{"formula": "lead tin oxide PbSnO3", "sg": "R-3c", "xc": "MACE-MPA-0 (machine-learned potential)", "volume [Å³ per atom]": 14, "experiment": "PbSnO3 (Fd-3m): volume 15.39 Å³/atom (diffraction)"}
{"formula": "Lu2C3N6", "sg": "R-3c", "xc": "rev-vdW-DF2", "energy of formation [eV per atom]": -0.9}
{"formula": "CsPN2", "sg": "Fd-3m", "xc": "SCAN", "calculated band gap [eV]": 3.1}
{"formula": "intermetallic TiRuAl5", "sg": "P4/mmm", "xc": "DFT-PBEsol", "lowest optical phonon at the zone centre (negative if imaginary) [cm⁻¹]": 172.4, "resistivity from phonons at 300 K (in the basal plane) [μΩ cm]": 16.31, "resistivity from phonons at 300 K (along c) [μΩ cm]": 15.46, "electron-phonon coupling constant λ": 0.304, "electrons' mean free path at 300 K [nm]": 8.490}
{"formula": "thallium yttrium telluride TlYTe2", "sg": "R3m", "xc": "BLYP", "hole mass (harmonic mean over directions) [m_e]": 0.290}
{"formula": "intermetallic Ti2AgAl8", "sg": "P4/mmm", "xc": "DFT-PBEsol", "lowest optical phonon at the zone centre (negative if imaginary) [cm⁻¹]": 89.91, "resistivity from phonons at 300 K (in the basal plane) [μΩ cm]": 28.81, "resistivity from phonons at 300 K (along c) [μΩ cm]": 34.84, "electron-phonon coupling constant λ": 0.357, "electrons' mean free path at 300 K [nm]": 7.211}
{"formula": "alpha-Ti", "xc": "PBEsol+DMFT", "largest lasting moment of a d shell in the paramagnet [μB]": 0.143, "largest instantaneous moment of a d shell [μB]": 1.677, "mass enhancement of the quasiparticles": 1.204}
{"formula": "ordered In0.5Al0.5N", "sg": "Pmn2_1", "case": "[010] axis strained uniaxially by -0.8%", "xc": "DFT-PBEsol", "calculated band gap [eV]": 1.1, "experiment": "In0.5Al0.5N (alloy, wurtzite, P63mc): optical gap 2.56 eV (film, sputtered on sapphire, degenerate n-type 10^20-10^21 cm-3, Burstein-Moss shifted)"}